Calculated properties

B2 zirconium cobalt by DFT-HSE06 -> magnetization M 0.49 μB/atom
BaNd2Ti3O10 (P2_1/m) by BLYP -> unit-cell edge length a 7.837 Å, b-axis length 7.729 Å, c-axis lattice parameter 14.754 Å, unit-cell angle β 97.53 degrees
LiBaF3 (Pm-3m) by DFT-HSE06 -> theoretical E_gap 8.73 eV [observed: optical gap 10.08 eV (single crystal, VUV absorption edge)]
rock-salt tin(II) telluride (Fm-3m), structure from r2SCAN relaxation by G0W0 from r²SCAN -> theoretical E_g^dir 0.27 eV [observed: band gap 0.18 eV (rock salt)]
Na2ZnSn2S6 (Fdd2), cell and ions relaxed in r2SCAN+rVV10 by DD-RSH-CAM with spin-orbit coupling -> theoretical E_gap 3.68 eV [observed: band gap 2.71 eV (orthorhombic)]
X2-YSO by RPBE (remark: of the electrons alone, at long wavelengths) -> refraction index 1.85, birefringence 0.0260 [observed: refractive index 1.8 (at 420 nm, at emission peak wavelength)]
Cs2HgSn3S8 (P2_12_12_1) by RPBE (remark: it relaxed far from the starting structure) -> E_f -0.60 eV per atom
chalcopyrite AgGaSe2 (I-42d) by r²SCAN0 -> E_f -0.65 eV per atom [observed: formation enthalpy -239.4 kJ/mol, or -0.6203 eV/atom (298 K, EMF)]
orthorhombic perovskite samarium scandate by DFT (LDA) -> elastic stiffness coefficient c33 308 GPa, elastic stiffness coefficient c44 88.7 GPa, elastic stiffness coefficient c66 110 GPa
chalcopyrite-type zinc silicon phosphide by DFT (LDA) -> ε_∞ 10.9 [observed: electronic permittivity 9.26 (in the basal plane, 300 K, infrared reflectivity)]
KSbSe2 (P-1) by optB88-vdW -> E_f -0.74 eV per atom
Cs2Ag2TiS4 (P42/mcm) by MS2 -> E_f -1.07 eV per atom
layered perovskite distrontium ruthenate (I4/mmm) by rVV10 -> Ru spin moment 0.57 Bohr magnetons
Be3Mn4Si3O12S (P-43n) by LAK -> K_0 124 GPa [observed: bulk modulus 111 GPa (helvite, single crystal, single-crystal compression)]
lithium thiogermanate (Pnma) by BEEF-vdW -> E_f -1.12 eV per atom
K2Au2SnS4 (P-1) by r²SCAN+rVV10 -> E_f -0.78 eV per atom
gamma-silicon nitride by r²SCAN+D3 -> E_f -1.21 eV per atom [observed: formation enthalpy -1.149 eV/atom (powder, oxide melt drop solution calorimetry)]
1T-SnSe2 (P-3m1) by DFT-PBE -> atomic volume 30.4 Å³ per atom [observed: volume 25.64 Å³/atom (diffraction)]
rubidium tetrachlorocuprate (Cmce) by optB86b-vdW -> elastic stiffness coefficient c33 29.4 GPa, elastic stiffness coefficient c44 14.4 GPa, elastic stiffness coefficient c66 4.0 GPa
CoBr2 (P-3m1), on the r2SCAN+U+rVV10 structure by HISS -> theoretical E_gap 4.47 eV [observed: CoBr2 (P-3m1): band gap 3.0 eV (film, 1 layer, scanning tunnelling spectroscopy)]
CeMoO4Cl (Pc) by BLYP -> atomic volume 17.0 Å³ per atom [observed: volume 15.71 Å³/atom (297 K, diffraction)]
perovskite potassium zinc fluoride, structure from r2SCAN relaxation by G0W0 from r²SCAN -> theoretical E_gap 8.35 eV
kesterite copper zinc germanium sulfide by r²SCAN+rVV10 -> atomic volume 18.3 Å³ per atom
niobium tin carbide MAX phase by vdW-DF3-opt2 -> isotropic modulus of rigidity 84.6 GPa, E_iso 218 GPa, isotropic Poisson's ratio 0.287, elastic stiffness coefficient c11 264 GPa, elastic stiffness coefficient c12 104 GPa, elastic stiffness coefficient c13 133 GPa [observed: Young's modulus 216 GPa (211 MAX phase)]